When Al41Ga7N48:S is calculated with VASP (PBEsol, Makov-Payne), the (+/−) transition level depth is -0.335 eV and the correlation energy U of the defect center is 0.777 eV.
When Tl2Zn3S4 (C222) is calculated with hybrid DFT (HSE06), the calculated band gap E_g is 2.4 eV.
When AlN containing the Na–O defect complex is calculated with HSE06 multiphonon capture (equal parabolas, linear coupling) plus radiative capture, the log10 of the hole-capture rate coefficient is -9.95 cm³/s.
When molybdenum phosphide (MoP) (P-6m2, no. 187) is calculated with DFT (PBE), the volume per atom is 15 Å³ per atom. Experiment gives it a volume of 14.35 Å³/atom (diffraction).
When lanthanum tritelluride (LaTe3) (Cmcm, no. 63) is calculated with rev-vdW-DF2, the net magnetic moment μ is 0.0 μB/atom.
We ran DFT (r2SCAN) on the (0001) surface of HfAlB4 (P6/mmm) and found that its surface formation energy is 1.4 J/m².
We ran our DFT code (PBE-D4) on CHA zeolite SiO2 containing 10 –CF2– linkages and found that its static dielectric constant is 3.37, its magnitude of the H2O adsorption energy is 38.3 kJ/mol and its density (calc.) is 1.92 g/cm3.
We ran DFT (r2SCAN) on Co6P4Y (P-6m2, no. 187) (non-spin-polarized) and found that its volume per atom is 12 Å³ per atom.
When Cu on Pd(100) at −2% strain, at 380 K and 0.5 ML/s is calculated with PBE barriers and bonds in kinetic Monte Carlo, the log₁₀ of the nucleation density in islands/cm² is 12.82 and the exposed seed fraction at a nominal coverage of 1 ML is 0.724 %.
We ran VASP (PBE+U) on Sb in Al11Ga25N36 and found that its defect energy level relative to the valence band maximum is 1.030 eV, its DLTS peak position is 617 K, its photoluminescence energy is 2.57 eV and its radiative electron capture rate constant is 2.64 10⁻¹³ cm³/s.
When CdPd2Y5 (I4/mcm, no. 140) is calculated with DFT (r2SCAN), the volumetric mass density is 6.14 g/cm3, the energy relative to competing phases is 28 meV atom⁻¹, the cohesive energy is 4.29 eV per atom and the density of states at the Fermi level is 0.99 per eV per atom.
We ran ΔSCF with r2SCAN (spin-purified singlet) on h-BN with C substitutions at B sites (0,0), (1,0), (2,0) and N sites (-1,-1), (0,0), (1,-1) under an applied strain of (−1%, −1%) and found that its ZPL is 1.784 eV.
We ran r2SCAN+rVV10 on rubidium tetrabromopalladate (Rb2PdBr4) (I4/mmm, no. 139) and found that its calculated band gap E_g is 1.6 eV.
When La2TeBr2 (R-3m) is calculated with r2SCAN+rVV10, the volumetric mass density is 5.48 g/cm3, the energy relative to competing phases is 37 meV atom⁻¹, the cohesive energy is 4.71 eV per atom and the density of states at the Fermi level is 0.47 per eV per atom.
When I2Tl (P-3m1, no. 164) is calculated with r2SCAN+rVV10, the volume per atom is 39 Å³ per atom.
When CaCu5-type Cu5Sr is calculated with DFT (r2SCAN), the net magnetic moment μ is 0.0 μB/atom.
When AgBa2Ge2 (010) (Cmcm, no. 63) is calculated with DFT (PBE), the workfunction is 1.9 eV.
When Al4Zr5 (11-22) (P63/mcm, no. 193) is calculated with DFT (r2SCAN), the surface formation energy is 1.7 J/m².
When CaScSi (Pnma) is calculated with DFT (r2SCAN), the largest local moment is 0.40 μB, the saturation magnetisation μ_0M_s is 0.16 T, the magnitude of the spin polarization at the Fermi level is 99 % and the lowest energy among non-FM spin configurations, referenced to FM is 20 meV per magnetic atom.
We ran DFT (PBE) on CuTe4Zn3 (Pmn21, no. 31) and found that its formation energy per atom is -0.3 eV per atom.
When marcasite-type iron diselenide is calculated with r2SCAN+rVV10, the formation energy per atom is -0.3 eV per atom. Measurements on it find a formation enthalpy of -108.7 kJ/mol, or -0.37553 eV/atom (298 K).
We ran our DFT code (PBEsol) on Si: the Si(001) surface with 1 Cl and 2 H added, structure afbcf9 and found that its energy relative to the initial configuration is -5.91 eV.
When GaAl3O6 (R3) is calculated with r2SCAN+rVV10, the net magnetic moment μ is 0.0 μB/atom.
When Ga3SnZr2 (001) (Pmma, no. 51) is calculated with DFT (r2SCAN), the workfunction is 4.0 eV.
When F4PdTl2 (P4/mmm, no. 123) is calculated with DFT (r2SCAN), the volumetric mass density is 6.81 g/cm3, the energy relative to competing phases is 27 meV atom⁻¹ and the cohesive energy is 3.40 eV per atom.
When the (01-15) surface of Ti2Ni2SnSb (R3m) (no spin) is calculated with r2SCAN+rVV10, the surface formation energy is 1.8 J/m².
We ran DFT (r2SCAN) on reidite (zirconium silicate) (I41/a, no. 88) and found that its formation energy per atom is -3.4 eV per atom. In experiments on ZrSiO4 (zircon, I41/amd), the formation enthalpy is -2035.5 kJ/mol (298 K, drop solution calorimetry).
When CuNiSi (P63/mmc, no. 194) is calculated with DFT (r2SCAN), the volumetric mass density is 7.44 g/cm3, the energy relative to competing phases is 51 meV atom⁻¹, the cohesive energy is 4.68 eV per atom and the density of states at the Fermi level is 0.23 per eV per atom.
When tetragonal cobalt(II) selenide is calculated with DFT (r2SCAN), the volume per atom is 19 Å³ per atom. As measured, CoSe (P63/mmc) has a volume of 15.12 Å³/atom (diffraction).
We ran DFT (r2SCAN) on GeNiPt (112) (P4/nmm, no. 129) (non-spin-polarized) and found that its workfunction is 4.8 eV.
When the (010) surface of ThNi3Al2 (Cmmm) (no spin) is calculated with r2SCAN+rVV10, the surface formation energy is 1.9 J/m².
When FeScSi (101) (Pnma, no. 62) is calculated with RPBE, the ΔE_N (RPBE) is -1.41 eV.